Compound  Symmetry  System  measured  Method  Remark  Highest zone-center phonon frequency [cm⁻¹]
purple plague (Al2Au)  Fm-3m, #225  under biaxial strain of +1.6% in the (110) plane, other dimensions fixed  -  EAM (force field)  without LO-TO splitting  186
Sc2InN3 (scandium indium nitride)  I4/mmm, #139  -  -  PBEsol  without LO-TO splitting  571
cubic SrF2  Fm-3m  -0.8% biaxial strain in the (001) plane  unstrained SrF2 (fluorite, Fm-3m): highest zone-centre phonon = 383 cm⁻¹ (300 K)  PET-OMat-S (machine-learned potential)  without LO-TO splitting  279
Heusler SnNi2Ti  -  -  -  PBEsol  without LO-TO splitting  217
half-Heusler TiPtGe  F-43m  at 6 GPa  -  PET-OMAD-S (machine-learned potential)  without LO-TO splitting  265
Al2PSb  P-4m2  -  -  PBEsol  without LO-TO splitting  383
Ta2VN3 (tantalum vanadium nitride)  P-6m2, #187  -  -  PBEsol  without LO-TO splitting  644
intermetallic CoCuAl2  Fm-3m, #225  -  -  r²SCAN  without LO-TO splitting  337
C15 ZrMo2  Fd-3m  -  -  EAM (force field)  without LO-TO splitting  312
AlBP2  P-4m2, #115  -  -  PET-OMat-S (machine-learned potential)  without LO-TO splitting  670
intermetallic TiWCuAl  F-43m, #216  -  -  PBEsol  without LO-TO splitting  297
delafossite AlCuO2  R-3m, #166  under biaxial strain of +1% in the (0001) plane, other dimensions fixed  unstrained AlCuO2 (delafossite, R-3m): highest zone-centre phonon = 767 cm⁻¹ (powder, Raman spectroscopy)  rigid-ion Morse (force field)  without LO-TO splitting  929
hcp Ag  -  under biaxial strain of +1% in the (0001) plane  -  GFN1-xTB (tight binding)  without LO-TO splitting  167
LiF (lithium fluoride)  -  +0.5% [001] uniaxial strain  unstrained LiF (Fm-3m): highest zone-centre phonon = 305.2 cm⁻¹  PBEsol  without LO-TO splitting  307
HfNiGe (hafnium nickel germanide)  F-43m, #216  -  -  PET-OMAD-S (machine-learned potential)  without LO-TO splitting  239
Re3Os  Pm-3n  -  -  PET-OMat-S (machine-learned potential)  without LO-TO splitting  243